Simulation summary

Calculations on H1 I2 Na3 in P4/mmm, No. 123 with PBE+D3(BJ) yield an E_f of -1.0 eV atom⁻¹. With DFT-PBEsol, we obtain for Be1 Cd3 Se4 in Cmmm, No. 65 an E_f of -0.4 eV atom⁻¹. Calculations on O3 Pb1 Zr1 in I4/m, No. 87 with MS2 (remark: doubtful: it includes the strain energy of another functional's geometry) yield an E_f of -2.6 eV atom⁻¹. With DFT-PBEsol, we obtain for Ba1 Bi1 Fe1 O6 Pb1 in F4̄3m, No. 216 an E_f of -1.5 eV atom⁻¹. Calculations on Pb2Si4C3Ge3 in P3m1 with rev-vdW-DF2 yield an E_f of 0.4 eV atom⁻¹. With SevenNet-l3i5 (machine-learned potential), we obtain for Ba3TaHf2O9 in P4/mmm an E_f of -3.2 eV atom⁻¹. With SevenNet-l3i5 (machine-learned potential), we obtain for MnAg in Pm-3m (remark: not the ground state) an E_f of 0.3 eV atom⁻¹. With DFT-PBE, we obtain for Sr2PbNbO6 in I4/m an E_f of -2.4 eV atom⁻¹. Calculations on ordered InSb₀.₅As₀.₅ in P1, No. 1 with PBE+D4 yield an E_f of -0.1 eV atom⁻¹. As measured, GaSe (P-6m2) has a formation enthalpy of -159 kJ/mol (298 K). With PET-OMAD-S+D3(BJ) (machine-learned potential), we obtain for 2H ε-GaSe an E_f of -0.5 eV atom⁻¹. Calculations on Ge1 Pt1 Zr1 in P4̄3m, No. 215 with vdW-DF (remark: doubtful: it includes the strain energy of another functional's geometry) yield an E_f of -0.5 eV atom⁻¹. Calculations on Hf1 O8 Ti2 W1 in Cmmm, No. 65 with DFT-r2SCAN yield an E_f of -3.1 eV atom⁻¹. Calculations on In5Al3N8 in P3m1 with PET-MAD-S 1.6 (machine-learned potential) yield an E_f of -0.6 eV atom⁻¹. In experiments on ZnSe (F-43m), the formation enthalpy is -164 kJ/mol (experimental value from handbooks). Calculations on wurtzite ZnSe with DFT-PBE yield an E_f of -0.7 eV atom⁻¹. With MACE-MPA-0 (machine-learned potential), we obtain for Cu2 O2 Pb1 in C2/c, No. 15 an E_f of -0.8 eV atom⁻¹. Calculations on Al3 As5 Ga3 Sb1 in P3m1, No. 156 with DFT-PBE yield an E_f of -0.3 eV atom⁻¹. With MACE-MPA-0 (machine-learned potential), we obtain for GaAlAs2 in Pmc21 an E_f of -0.4 eV atom⁻¹. With DFT-PBEsol, we obtain for C1 O4 Pb1 in I4₁md, No. 109 (remark: doubtful: it includes the strain energy of another functional's geometry) an E_f of -0.9 eV atom⁻¹. Calculations on Mo1 N2 V1 in P4/mmm, No. 123 with AM05 (remark: doubtful: it includes the strain energy of another functional's geometry) yield an E_f of -0.8 eV atom⁻¹. With MACE-MPA-0 (machine-learned potential), we obtain for Cd1 Mg2 O4 Zn1 in C2/m, No. 12 an E_f of -2.0 eV atom⁻¹. Calculations on Bi4 Ni3 Tb3 in I4̄3d, No. 220 with DFT-PBE yield an E_f of -0.6 eV atom⁻¹. With PET-MAD-S 1.6 (machine-learned potential), we obtain for ordered Ti₀.₅Hf₀.₅Si₂ in F222, No. 22 an E_f of -0.5 eV atom⁻¹. With PET-OMat-S (machine-learned potential), we obtain for InGa4AlSb6 in Cm an E_f of -0.1 eV atom⁻¹. With WC, we obtain for Hf1 N3 Nb1 Ta1 in Amm2, No. 38 (remark: doubtful: it includes the strain energy of another functional's geometry) an E_f of -1.4 eV atom⁻¹. Calculations on Ca5 Cr5 O14 in P3̄m1, No. 164 with PBE+U yield an E_f of -2.6 eV atom⁻¹. Calculations on RbLaSi2O6 in P4/mmm with MACE-MPA-0 (machine-learned potential) yield an E_f of -2.6 eV atom⁻¹. With DFT-PBEsol, we obtain for Al1 N1 O4 in P2₁, No. 4 an E_f of -1.1 eV atom⁻¹. With DFT (LDA), we obtain for C1 N1 Ti2 V2 in I4̄m2, No. 119 an E_f of -1.0 eV atom⁻¹. Calculations on BaSrHf2O6 in Amm2 with DFT-PBE (remark: doubtful: it includes the strain energy of another functional's geometry) yield an E_f of -3.4 eV atom⁻¹. Experiment gives AuBr (P42/ncm) a formation enthalpy of -14 kJ/mol (powder, 298.15 K, evaluated thermochemical table). With MACE-MPA-0 (machine-learned potential), we obtain for P-AuBr (remark: doubtful: it includes the strain energy of another functional's geometry) an E_f of -0.2 eV atom⁻¹. Calculations on Ca2TiSiO6 in P4/mmm with MACE-MPA-0 (machine-learned potential) yield an E_f of -3.1 eV atom⁻¹. With DFT-PBEsol, we obtain for Hg4 Se1 Te4 Zn1 in I4̄, No. 82 an E_f of -0.2 eV atom⁻¹.